Benchmark for CH3CeO7S (P43)

Volume: calculated: r2SCAN+U 11.04 Å³/atom | experiment: 11.09 Å³/atom (296 K, diffraction); 11.08 Å³/atom (293 K, diffraction)